Simulation summary

| compound | symmetry | system | theory | remark | result | experiment |
|---|---|---|---|---|---|---|
| monoclinic ordered Ba₂ZnSb₁.₅P₀.₅ | Cm, #8 | - | PBEsol | - | theoretical band gap 0.38 eV | - |
| tetragonal CGe₁₃ | I4̄m2, #119 | - | r²SCAN | - | lowest optical phonon at the zone centre (negative if imaginary) 52.35 cm⁻¹; mean lattice thermal conductivity at 300 K 16.90 W/(m K); lattice thermal conductivity across the c axis at 300 K 19.22 W/(m K); mean lattice thermal conductivity at 300 K with a single isotope of each element 18.30 W/(m K) | - |
| tetragonal yttrium lithium silicide (Y₂LiSi₂) | P4/mbm, #127 | using the Y₂IrSi₂ cell parameters | PBEsol | - | resistivity from phonons at 300 K (in the basal plane) 24.86 μΩ cm; resistivity from phonons at 300 K (along c) 54.57 μΩ cm; electron-phonon coupling constant λ 0.302; electrons' mean free path at 300 K 6.719 nm | - |
| rhombohedral aluminum telluride (AlTe) | R3̄m, #166 | - | TM | - | theoretical smallest direct gap 1.809 eV | - |
| Ca3Nb2O8 | R-3m | - | r²SCAN | without LO-TO splitting | highest zone-center phonon 904 cm⁻¹ | - |
| tetragonal ordered Cd₂Se₀.₅S₀.₅Po | I4̄, #82 | - | PBEsol | - | lowest optical phonon at the zone centre (negative if imaginary) 29.25 cm⁻¹ | - |
| orthorhombic yttrium manganese tin silicide (YMn₂SnSi) | Cmcm, #63 | - | r²SCAN | - | density of states within about 0.4 eV of the Fermi level 0.536 states/eV per atom; spin polarisation near the Fermi level -38.64 %; largest spin moment on one atom 3.711 μB; energy of mixing from YMn2Si2 and YMn2Sn2 in the I4/mmm structure 46.04 meV/atom | - |
| tetragonal BaZn₃Al intermetallic | I4mm, #107 | - | PBEsol | without LO-TO splitting | highest zone-center phonon 252 cm⁻¹ | - |
| tetragonal cesium sodium palladium hydride (CsNaPdH₂) | I4mm, #107 | (001) plane strained biaxially by +0.75% | HSE12s | - | theoretical band gap 0.79 eV | - |
| trigonal lanthanum yttrium copper oxide (LaYCu₂O₄) | P3̄m1, #164 | 1:1 superlattice | rSCAN | - | theoretical band gap 2.93 eV | - |
| monoclinic ordered Mg₀.₂₅Zn₀.₅Cd₀.₂₅Te₀.₂₅S₀.₂₅Se₀.₅ | Pm, #6 | - | PET-MAD-S 1.6+D3(BJ) (machine-learned potential) | - | formation energy -0.90 eV per atom | - |
| tetragonal ordered Sr₀.₅Ca₀.₅O | P4/mmm, #123 | at 8 gigapascals | AM05 | - | theoretical band gap 3.19 eV | - |
| cubic Mg₇In intermetallic | Fm3̄m, #225 | - | PET-OMAD-S (machine-learned potential) | - | shear modulus (Hill average) 16.08 GPa; Young's modulus (Hill average) 42.58 GPa; elastic constant C11 56.45 GPa; elastic constant C12 32.29 GPa; elastic constant C44 19.48 GPa; Poisson's ratio (Hill average) 0.324 | - |
| TiO₂-II | - | [010] axis strained uniaxially by -1.2% | mBEEF | - | volume 10.2 Å³ per atom | unstrained TiO2 (P42/mnm): volume = 10.41 Å³/atom (diffraction) |
| rhombohedral SrNaSCl | R3m, #160 | - | LDA | doubtful: it includes the strain energy of another functional's geometry | formation energy -2.03 eV per atom | - |
| CaCdSi | P63/mmc | - | vdW-DF3-opt2 | - | formation energy -0.37 eV per atom | - |